cubic germanium telluride | WC | volume per atom: 26.5 Å³ per atom; vs experiment: volume 27.27 Å³/atom (diffraction)
Mo1 O6 W1 in P4mm | LDA+U | volume per atom: 13.7 Å³ per atom
Cr1 N3 Ta2 in P$\bar{6}$2m, at 3 GPa | DFT (PBEsol) | volume per atom: 10.5 Å³ per atom
In3Ga5N8 in Pm, +1.5% biaxial strain in the (001) plane | MACE-MPA-0 (machine-learned potential) | volume per atom: 13.4 Å³ per atom
B5 Ga1 N3 P3 in P3m1 | GFN1-xTB (tight binding) | volume per atom: 10.2 Å³ per atom
SiO2 in I41/amd, +3% biaxial strain in the (100) plane | SevenNet-0 (machine-learned potential) | volume per atom: 9.1 Å³ per atom; vs experiment: unstrained SiO2 (P3221): volume 13.03 Å³/atom (diffraction)
Ba2 I2 O1 in Cmmm, +2% uniaxial strain along [010] | DFT (PBE) | volume per atom: 36.4 Å³ per atom
LuTaO$_4$ (lutetium tantalate) in P$\bar{4}$m2 | WC | volume per atom: 11.1 Å³ per atom; vs experiment: LuTaO4 (P2/c): volume 11.92 Å³/atom (diffraction)
Ge5Si3 in P3m1, -0.8% uniaxial strain along [11-20] | DFT (PBEsol) | volume per atom: 21.7 Å³ per atom
W3MoS6Te2 in Pm, +0.75% biaxial strain in the (001) plane | r2SCAN+D3(BJ) | volume per atom: 20.2 Å³ per atom
Cu3Al2S6 in R3 | DFT (PBEsol) | volume per atom: 18.7 Å³ per atom
Ni$_2$Si (dinickel silicide) in Fm$\bar{3}$m | DFT (PBEsol) | volume per atom: 12.1 Å³ per atom; vs experiment: Ni2Si (P63/mmc): volume 10.51 Å³/atom (diffraction)
wurtzite aluminum antimonide | DFT (PBEsol) | volume per atom: 29.3 Å³ per atom; vs experiment: AlSb (F-43m): volume 28.86 Å³/atom (diffraction)
calcite-type manganese carbonate | DFT (r2SCAN) | volume per atom: 10.2 Å³ per atom; vs experiment: volume 10.28 Å³/atom (diffraction)
In1 P1 Pt5 in P4/mmm, -1% biaxial strain in the (110) plane | PET-MAD-S 1.6 (machine-learned potential) | volume per atom: 15.6 Å³ per atom
AgLaW2Se8 in I-4 | PET-OMat-S (machine-learned potential) | volume per atom: 27.7 Å³ per atom